Simulation summary

We ran vdW-DF-C09 on MgZnO2 (Pmmn) (at 4 GPa) and found that its computed smallest direct gap is 3.052 eV. As measured, MgZnO2 (alloy, P63mc) has a band gap of 4.5 eV (film).
We ran HSE on stishovite (SiO2) (P42/mnm) (-3% uniaxial strain along [100]) and found that its computed smallest direct gap is 7.867 eV. Experimentally, unstrained SiO2 (P42/mnm) has an optical gap of 8.75 eV (single crystal, 290 K, optical absorption threshold).
We ran evGW@r²SCAN on AlGa2N3 (Imm2) and found that its computed smallest direct gap is 4.402 eV. Experiment gives AlGa2N3 (alloy, P63mc) a band gap of 4.09 eV (film, photoluminescence peak).
When MoN2 (molybdenum dinitride) (P-6m2) ((0001)-plane biaxial strain: +2.25%, cell clamped out of plane) is calculated with HSE, the computed smallest direct gap is 1.565 eV.
When NaLiCdO2 (P3m1) ((11-20)-plane biaxial strain: +3%, cell clamped out of plane) is calculated with AM05, the computed smallest direct gap is 0.819 eV.
We ran r²SCANh on NaRhS2 (P-3m1) and found that its computed smallest direct gap is 2.096 eV.
We ran rev-vdW-DF2 on GeSn2Se2Te (P3m1) and found that its computed smallest direct gap is 0.339 eV.
When ScZnGaO4 (Imma) is calculated with GW (G₀W₀@PBE), the computed smallest direct gap is 4.398 eV.
We ran TPSSh on BaSr2CaSe4 (Cmmm) and found that its computed smallest direct gap is 2.726 eV.
We ran GGA-PBEsol on MgPb2Zn2S5 (R3m) and found that its computed smallest direct gap is 1.234 eV.
When wurtzite magnesium telluride (-3% axial strain along [11-20] at fixed cross-section) is calculated with HSE, the computed smallest direct gap is 3.347 eV, the energy relative to the unstrained cell is 5.546 meV/atom and the uniaxial stress, positive in tension is -1.761 GPa. As measured, unstrained MgTe (β, wurtzite, P63mc) has a band gap of 3.49 eV (direct).
When ZrMo2O8 (zirconium molybdate) (C2/c) (ε_[100] = -1%, uniaxial) is calculated with r²SCAN, the computed smallest direct gap is 3.397 eV.
When LaTaN2O (Ima2) is calculated with HSE, the computed smallest direct gap is 2.269 eV. When LaTaN2O (alloy, Imma) is measured, the band gap is 2.0 eV (optical measurement).
We ran B3PW91 on YInAl2N4 (I-4) (+4.5% biaxial strain in the (001) plane, other dimensions held) and found that its computed smallest direct gap is 3.065 eV, its energy relative to the unstrained cell is 54.62 meV/atom and its mean in-plane stress, positive in tension is 13.66 GPa.
When sinoite (disilicon dinitride oxide) (ε_[001] = -1.5%, uniaxial) is calculated with AK13, the computed smallest direct gap is 7.083 eV.
We ran rVV10 on LaBiO2I2 (P4mm) and found that its computed smallest direct gap is 1.698 eV.
We ran GGA-PBEsol on titanium dioxide-B and found that its computed smallest direct gap is 2.958 eV. Experimentally, TiO2 (anatase, I41/amd) has a smallest direct gap of 3.5 eV.
When Ga5AlN6 (Cmmm) (+2% (001) biaxial strain) is calculated with optB88-vdW, the computed smallest direct gap is 0.913 eV.
When Zn4InGaO7 (P63/mmc) (-2.4% biaxial strain in the (11-20) plane) is calculated with PBE0, the computed smallest direct gap is 3.530 eV.
When Si4C3Ge (I-42m) (ε_[110] = +1%, uniaxial) is calculated with MN12-SX, the computed smallest direct gap is 0.970 eV.
We ran HSE on AsNO (P-4) (in the PNO lattice) and found that its computed smallest direct gap is 3.924 eV.
We ran optB88-vdW on Ba3SrAu2O4I2 (Cm) and found that its computed smallest direct gap is 2.457 eV.
When Al4CO4 (aluminum tetraoxycarbide) (Cmc2_1) ((001)-plane biaxial strain: +1%, cell clamped out of plane) is calculated with r²SCAN+D3(BJ)-ATM, the computed smallest direct gap is 4.391 eV.
When Pb3CdSSe3 (Imm2) is calculated with HSE12, the computed smallest direct gap is 1.751 eV.